* CdAlInTe4 (I-4): WC (remark: doubtful: it includes the strain energy of another functional's geometry) formation energy -0.36 eV/atom
* Mg2SiO4 (P-3m1), +2% uniaxial strain along [0001]: PBE+D3(BJ) mean electron effective mass 0.39 m_e
* Nb2W3C2N3 (P-6m2), +1% biaxial strain in the (0001) plane: MACE-MPA-0 (machine-learned potential) volume 10.6 Å³/atom
* Mn2CuAuIn8 (P422): PBE lattice constant a 6.748 Å, lattice constant c 5.595 Å, density 8.402 g/cm³, mean distance to the nearest neighbour 2.817 Å
* CdNiCl4, two-dimensional crystal: PBE largest spin moment on one atom 1.479 μB
* Sr2GaNbO6 (P4/mmm), applied [100]–[001] shear of +3.6%: PW91 energy relative to the unstrained cell 4.411 meV/atom, shear stress 3.017 GPa
* Ba2HfReO6 (P4/mmm), applied [110]–[001] shear of +1.12%: PBEsol density of states within about 0.2 eV of the Fermi level 0.264 states/eV per atom
* beta′-NbRu, uniaxial strain ∥ [110]: -1.2%: PBE density of states within about 0.2 eV of the Fermi level 1.190 states/eV per atom, mean Fermi velocity 4.541 10⁵ m/s, uniaxial stress, positive in tension -1.901 GPa
* Na2CdSiO4 (C2221): LAK mean electron effective mass 0.44 m_e
* perovskite-type RbNbO3 (Amm2): r2SCAN volume 13.9 Å³/atom; vs measured: volume 13.63 Å³/atom (300 K, diffraction)
* HfTi3VN5 (Cm), +2% biaxial strain in the (100) plane: GFN1-xTB (tight binding) energy relative to the unstrained cell 10.26 meV/atom, mean in-plane stress, positive in tension 8.158 GPa
* TaMoS2Se2 (P3m1), 4.5 GPa: PBE+D3(BJ) volume 18.0 Å³/atom
* SbTaS4 (P-6m2): LDA density of states within about 0.2 eV of the Fermi level 0.634 states/eV per atom, shear modulus (Hill average) 20.76 GPa, Young's modulus (Hill average) 55.67 GPa, elastic constant C11 165.9 GPa, elastic constant C12 53.56 GPa, elastic constant C13 26.30 GPa
* ScCu2InO4 (C2/m): SevenNet-l3i5 (machine-learned potential) volume 13.6 Å³/atom
* Ta4C3Si (P6_3/mmc): rev-vdW-DF2 density of states within about 0.4 eV of the Fermi level 0.370 states/eV per atom
* BaSrPI (R3m): PBEsol formation energy -1.51 eV/atom
* Li2Ga (Cmcm), +0.5% biaxial strain in the (010) plane: PET-OMat-S (machine-learned potential) volume 15.6 Å³/atom; vs measured: unstrained Li2Ga (Cmcm): volume 15.83 Å³/atom (diffraction)
* α-W: EAM (force field) bulk modulus 308 GPa; vs measured: bulk modulus 311 GPa (bcc, single crystal, 300 K, adiabatic)
* AlB3N4 (P-6m2): r2SCAN mean electron effective mass 0.90 m_e
* cubic CsPbBr3 (Pm-3m), at 3 GPa: revPBE+SOC mean electron effective mass 0.09 m_e
* Ba2ZrTiO6 (P4/mmm), -1% uniaxial strain along [001]: GLLB-SC theoretical band gap 4.52 eV; vs measured: unstrained Ba2ZrTiO6 (alloy, Pm-3m): band gap 3.3 eV (diffuse reflectance)
* LaNiZnSi (Cmmm): PBE volume 19.1 Å³/atom
* Th3Pb2 (P4/mbm): PBEsol volume 30.5 Å³/atom
* TiYSc2O6 (R32): LDA largest spin moment on one atom 0.604 μB
* ordered In0.5Ga0.5S (P6_3mc), +3% (0001) biaxial strain: LDA mean electron effective mass 0.11 m_e
* VWN2 (Imm2), uniaxial strain ∥ [100]: -2%: PET-MAD-S 1.6 (machine-learned potential) volume 9.3 Å³/atom
* Mn6SnBi (P-6m2): PBEsol (remark: doubtful: it includes the strain energy of another functional's geometry) formation energy 0.26 eV/atom
* ordered Ge0.5Si0.5N (R3m), (0001) biaxial strain, ε_∥ = +2%, ε_⊥ = 0: PBE+D3(BJ) theoretical smallest direct gap 2.178 eV
* GeSn2N4 (I-42d): LDA theoretical band gap 0.68 eV
* Cr2V2O7 (Ima2): PBE+U volume 11.1 Å³/atom
* PbSi5C6 (P3m1): PBEsol formation energy 0.17 eV/atom
* AlBSb2 (P3m1): LDA density of states at the Fermi level 0.079 states/eV per atom